DFT results

According to DD-RSH-CAM, rhombohedral ScAl(BO$_3$)$_2$ [R$\bar{3}$, rhombohedral] has a calculated DD-RSH-CAM minimum direct gap minus fundamental gap of 0.37 eV.

According to DFT-r2SCAN, tetragonal Sr$_3$TiO$_5$ [I4/mcm, tetragonal] has a G of 48 GPa and a Young modulus of 121 GPa.

At the DFT-r2SCAN level, orthorhombic Tm$_3$Cu$_4$Ge$_4$ [Immm, orthorhombic] shows a formation energy of -0.7 eV atom⁻¹.

At the DFT-r2SCAN level, orthorhombic Y$_6$CoNi [Pmc2$_1$, orthorhombic] shows a volume per atom of 26 Å³/atom.

According to DFT-r2SCAN, tetragonal U$_2$N$_2$Te [I4/mmm, tetragonal] has a density ρ of 10.76 g cm⁻³ and an energy of cohesion of 6.23 eV atom⁻¹. When it is measured, the density is 10.64 g/cm³ ((Na0.25Bi0.75)2O2Cl type, X-ray density).

At the the bands' velocities (r²SCAN, with PBEsol's spin-orbit correction) level, orthorhombic Ti$_3$SnO [Cmcm, orthorhombic] shows a plasma frequency ω$_p$ (r²SCAN, with any spin-orbit correction) of 3.22 eV.

At the DFT-HSE06 level, tetragonal BaC$_4$O$_4$ [I4/mcm, tetragonal] shows a calculated smallest direct gap of 4.26 eV and a calculated band gap with SOC of 4.15 eV.

According to r²SCAN+rVV10, with independent particles, tetragonal LiSc$_4$GeTe$_4$ [I4/m, tetragonal] has a 365 nm k value of the film of 1.70 and a real part of the film's complex refractive index at 365 nm of 2.78.

At the DFT-r2SCAN level, Mg4TiN4 [P-1] shows a magnetic moment per atom of 0.0 μB/atom.

At the r²SCAN+rVV10 level, monoclinic AgS [C2/m, monoclinic] shows a volume per atom of 21 Å³/atom.

According to DFT-r2SCAN, a (01$\bar{1}$2) slab of 9R Li [R$\bar{3}$m, rhombohedral] has an E$_{surf}$ of 0.5 J/m2.

According to DFT-HSE06, zinc-blende Ge$_{0.5}$Si$_{0.5}$ has a calculated smallest direct gap of 2.62 eV.

According to r²SCAN+rVV10, AgRhS2 [R3m] has a magnetic moment per atom of 0.0 μB/atom.

According to DFT-r2SCAN, monoclinic Ti$_5$VC$_3$ [C2/m, monoclinic] has a spectral bandwidth of optical hyperbolicity of 0.00 eV, a CIELAB chroma C*$_{ab}$ of 8, a L* colour parameter of 75, a CIELAB red–green component of 0.00, a color coordinate b* of 8 and a minimum plasma energy over polarizations of 1.80 eV.

At the DFT-r2SCAN level, Ba2PdSi3 [Fmmm] shows a magnetic moment per atom of 0.0 μB/atom.

According to HSEsol, orthorhombic SrCaGe [Pnma, orthorhombic] has a calculated smallest direct gap of 0.84 eV, a density ρ of 3.71 g cm⁻³ and a decomposition energy (negative if stable) of -30 meV atom⁻¹.

At the Boltzmann equation in r²SCAN+rVV10, with Cd's mass set to 200.6 level, tetragonal BeCdSn$_2$As$_4$ [I$\bar{4}$2m, tetragonal] (temperature: 300, mass of: Cd, mass: 200.6) shows a coherence fraction κ$_C$/(κ$_P$ + κ$_C$) at 300 K from r2SCAN BTE calculations with one element's mass modified of 0.54 %, a four-phonon contribution to the total scattering rate of heat-carrying phonons at 300 K with one element's mass modified (BTE, r2SCAN) of 11.2 %, a phonon MFP at 50% κ$_L$ accumulation at 300 K from the r2SCAN BTE with the atomic mass of one element modified of 192.2 nm, a lattice thermal conductivity along the a axis at 300 K from the Boltzmann transport equation in r2SCAN with the atomic mass of one element changed of 11.53 W/m-K, a b-axis lattice thermal conductivity at 300 K (BTE, r2SCAN) with the atomic mass of one element changed of 11.53 W/m-K and a r²SCAN Boltzmann transport lattice thermal conductivity κ$_{lat}$ along c at 300 K with an artificial mass for one element of 8.66 W/m-K.

According to DFT-r2SCAN, a (0001) slab of hexagonal YTa$_7$O$_{19}$ [P$\bar{6}$c2, hexagonal] has an E$_{surf}$ of 1.5 J/m2.

According to r²SCANh, orthorhombic PbAl$_2$O$_5$ [Cmcm, orthorhombic] has a formation energy of -2.3 eV atom⁻¹.

According to DFT-HSE06, Ag2MgGeS4 [Pc] has a calculated smallest direct gap of 2.60 eV, a density ρ of 4.04 g cm⁻³ and a decomposition energy (negative if stable) of -18 meV atom⁻¹.

At the DFT-r2SCAN level, monoclinic YZrNi$_2$ [P2$_1$/m, monoclinic] shows a r2SCAN resistivity of a square wire of width 8 nm at 300 K, including any spin-orbit correction of 53.0 micro-ohm cm, a Drude relaxation time at 300 K (r2SCAN, with any spin-orbit correction) of 10.4 fs, a phonon contribution to the resistivity at 77 K from Ziman's formula with the r2SCAN functional and any spin-orbit coupling (SOC) correction of 8.08 micro-ohm cm, a plasma frequency ω$_p$ (r²SCAN, with any spin-orbit correction) of 3.20 eV, a temperature coefficient of the phonon-limited resistivity at 300 K (r2SCAN, with any spin-orbit correction) of 0.354 % per K and a ratio of the largest to the smallest principal resistivity of 1.87.

At the r²SCAN's bands fitted to HSE06's (with spin-orbit coupling) level, monoclinic ordered AgGaTe$_{0.5}$S$_{1.5}$ [C2, monoclinic] shows an energy gap E$_g$ of the band structure used, at the HSE06+SOC level of 1.86 eV.

According to DFT-r2SCAN, orthorhombic CaFeOSe [Pnma, orthorhombic] has a maximum magnetic moment on an individual atom of 3.03 μB, a saturation magnetisation μ_0M_s of 0.00 T and an energy change from FM to the most stable non-FM ordering of -123 meV per magnetic atom. As measured, CaFeOSe (Cmc21) has an ordered moment of 3.52 μB (for Fe, 5 K, powder neutron diffraction).

At the DFT-r2SCAN level, YNbSi [P4/nmm] shows a calculated electronic band gap of 0.0 eV.